Ba3Ga3N5 (C2/c): calculated and measured properties

Density
- calculated, HSE06 hybrid DFT: 6.02 g/cm³
- calculated, DFT (PBEsol): 6.13 g/cm³
- calculated, r2SCAN meta-GGA: 5.99 g/cm³
- calculated, PBE0: 6.02 g/cm³
- calculated, r²SCAN+rVV10: 6.07 g/cm³
- experiment: 6.004 g/cm³ (monoclinic, calculated from X-ray cell)

Volume
- calculated, r2SCAN meta-GGA: 17.42 Å³/atom
- calculated, r²SCAN+rVV10: 17.19 Å³/atom
- calculated, PBE0: 17.33 Å³/atom
- calculated, HSE06 hybrid DFT: 17.33 Å³/atom
- calculated, DFT (PBEsol): 17.01 Å³/atom
- experiment: 17.38 Å³/atom (293 K, diffraction)